DFT-PBEsol predicts that a neutral In vacancy in ScIr2In in P4/mmm (32-atom cell) has a D(E) averaged from about 0.4 eV below to about 0.4 eV above EF of 0.421 states/eV per atom.
DFT-PBEsol gives V substituting for Cd in zinc-blende CdS in F-43m (1 in 16) a maximum atom-resolved spin moment of 2.127 Bohr magnetons.
PBEsol+DMFT predicts that the (0001) surface of Co in P6/mmm (10.4 Å film) has a largest long-lived d-shell local moment in the paramagnetic state of 1.521 Bohr magnetons, a largest equal-time local magnetic moment of any d shell of 1.854 Bohr magnetons and an effective mass enhancement of 2.726.
PET-MAD-S 1.6 (machine-learned potential) predicts that GaN (gallium nitride) has a C44 of 93.81 GPa, an isotropic Poisson ratio (VRH) of 0.257, a polycrystalline longitudinal sound velocity of 7.395 km/s, a polycrystalline transverse sound velocity of 4.229 km/s and an elastic-constant Debye temperature TD of 622.1 K. As measured, GaN (P63mc) has a C44 of 105 GPa (wurtzite, single crystal, bulk), a Poisson's ratio of 0.183 (298 K), a longitudinal speed of sound of 8 km/s (wurtzite), a transverse speed of sound of 4.444 km/s (single crystal, average of measured single-crystal elastic constants) and a Debye temperature of 600 K (wurtzite).
r2SCAN+rVV10 gives neutral antisite Fe on the Ir sublattice (FeIr) (next to 2 Fe, 8 Ir and 2 Mo) in Mo-Fe-Ir compound MoFeIr6 in P4/mmm, No. 123 (32-atom cell, chemical potentials of the pure elements) (remark: not the ground state; doubtful: it includes the strain energy of another functional's geometry) a formation energy E_f of 0.45 eV.
DFT-r2SCAN gives Zr2N2Se in P6_3/mmc, No. 194 a cell length a of 3.654 Å and a unit-cell parameter c of 13.24 Å. Experimentally, Zr2N2Se (P63/mmc) has a = 3.64, c = 13.164 Å.
optB88-vdW gives W3Mo2S7Se3 in Cm, No. 8 a hole effective mass (harmonic mean over directions) of 0.767 m₀.
r2SCAN+D3(BJ)-ATM gives a Se-for-O substitution (SeO) (4-fold site) in CaGeO3 perovskite in Pnma, No. 62 (1 in every 24 substituted) a substitution energy of 6.41 eV.
vdW-DF2 predicts that the (001) surface of cotunnite-type MnF2 in Pnma (6.9 Å film) (remark: not the ground state) has a total magnetic moment per atom of 1.67 μ_B/atom.
vdW-DF3-opt1 gives Tl3AgAl2F10 (thallium silver aluminum fluoride) in Pmm2, No. 25 (remark: doubtful) a hole effective mass (harmonic mean over directions) of 4.929 m₀.
DFT-r2SCAN predicts that a Na-for-Al substitution (NaAl) (site 2 of 2) in D022 NbAl3 (with 2.08% sodium) has a D(E) averaged from about 0.4 eV below to about 0.4 eV above EF of 0.223 states/eV per atom.
MVS predicts that a neutral Sn self-interstitial (Sn_i) in Sr-Mg-Ag-Sn compound SrMg2Ag2Sn2 in R-3m, No. 166 (periodic cell with 28 atoms) has a D(E) averaged from about 0.4 eV below to about 0.4 eV above EF of 0.227 states/eV per atom.
DFT-r2SCAN gives a P-for-N substitution (PN) (next to 5 Ta) in Ta5MoN6 (tantalum molybdenum nitride) in P31m, No. 157 (1 in every 18 substituted) a substitution energy of 4.22 eV.
DFT-HSE06 gives BaCu2GaSe4 (barium copper gallium selenide) in I-42m, No. 121 a D(E) averaged from about 0.4 eV below to about 0.4 eV above EF of 0.317 states/eV per atom.
DFT-r2SCAN gives a (100) slab of Ti2WB2 (titanium tungsten boride) in P4/mbm, No. 127 (9.0 Å thick) a work function Φ of 3.88 eV.
DFT-r2SCAN gives a Ti-for-Zr substitution (TiZr) (8-fold site) in Zr-Ga-Sn compound Zr5GaSn3 in P6_3/mcm, No. 193 (1 in every 20 substituted) a cell length a of 8.680 Å, a unit-cell parameter c of 5.870 Å, an avg. dopant–NN distance (8 neighbors) of 2.987 Å and a change in cell volume per atom of -0.732 %.
DFT-r2SCAN predicts that a P-for-S substitution (PS) in Cs4SSe in R-3m, No. 166 (1 in every 4 substituted) has a net spin magnetic moment per cell of 1 Bohr magnetons.
rMS-RPBEl gives Ra2YMoO6 (radium yttrium molybdenum oxide) in Fm-3m, No. 225 a D(E) averaged from about 0.4 eV below to about 0.4 eV above EF of 0.405 states/eV per atom.
TM gives a neutral Sr self-interstitial (Sr_i) in Ba-Sr-Mg compound BaSr5Mg4 in P4/mmm, No. 123 (40-atom cell, chemical potentials of the pure elements) (remark: doubtful: it includes the strain energy of another functional's geometry) a formation energy E_f of 1.46 eV.
DFT-PBEsol gives BaAlGaSe4 (barium aluminum gallium selenide) in Ama2, No. 40 an average high-frequency dielectric constant of 5.891 and a direction-averaged n(0) of 2.427.
DFT-HSE06 predicts that neutral H in an interstitial position (H_i) in Rh-Ni compound RhNi in I4_1/amd, No. 141 (periodic cell with 36 atoms) has a D(E) averaged from about 0.4 eV below to about 0.4 eV above EF of 0.851 states/eV per atom.
DFT-PBEsol gives a (11-20) slab of Ba-Au-Zn-In compound BaAuZnIn in R3m, No. 160 (9.1 Å thick) a γ_surf of 0.67 J m⁻².
rMS-RPBEl predicts that the (11-20) surface of AuInBi in P63mc (9.0 Å film) has a D(E) averaged from about 0.2 eV below to about 0.2 eV above EF of 0.359 states/eV per atom.
r2SCAN+D3(BJ) gives a Ru-for-Bi substitution (RuBi) (next to 3 S) in sulphotsumoite (Bi3Te2S) (1 in every 18 substituted) a calculated HOMO-LUMO energy gap ΔEHL of 0.000 eV.
DFT-r2SCAN predicts that Ti2MnIr2CoAl2 in P-4m2, No. 115 (remark: doubtful: the run may have ended in a false, metastable or unconverged electronic or spin state) has a spin polarisation near the Fermi level of -11.13 %.
DFT-HSE06 predicts that a neutral vacant Si site (VSi) in CaIrCoSi2 (calcium iridium cobalt silicide) in I-4m2, No. 119 (25-atom cell, chemical potentials of the pure elements) (remark: doubtful: it includes the strain energy of another functional's geometry) has a formation energy E_f of 4.15 eV.
DFT-r2SCAN gives Co2AlSi (cobalt aluminum silicide) in P4/mmm, No. 123 (remark: without LO-TO splitting) an ω_max(Γ) of 412 cm^-1.
MACE-MPA-0 (machine-learned potential) predicts that YScGa6Al4N12 in C2, No. 5 has a polycrystalline transverse sound velocity of 3.972 km/s and an elastic-constant Debye temperature TD of 576.6 K.
PBEsol+SOC gives Cd substituting for In (site 2 of 2) in KYIn2Cl6 in R3 (1 in 6) a net spin magnetic moment per cell of 1 Bohr magnetons, a maximum atom-resolved spin moment of 0.349 Bohr magnetons and a magnitude of the largest atomic orbital magnetic moment of 0.000 Bohr magnetons.
sX-LDA gives a (110) slab of Rb2PtH6 (rubidium platinum hydride) in Fm-3m, No. 225 (8.9 Å thick) an electron affinity of 1.73 eV.
vdW-DF3-opt1 gives a neutral vacant Au site (VAu) (site 1 of 7) in Au-Cu-In compound Au12CuIn3 in Amm2, No. 38 (periodic cell with 32 atoms) a D(E) averaged from about 0.4 eV below to about 0.4 eV above EF of 0.325 states/eV per atom.
DFT-r2SCAN predicts that a (100) slab of LaFeIrSi2 (lanthanum iron iridium silicide) in I-4m2, No. 119 (6.1 Å thick) has a total magnetic moment per atom of 0.51 μ_B/atom.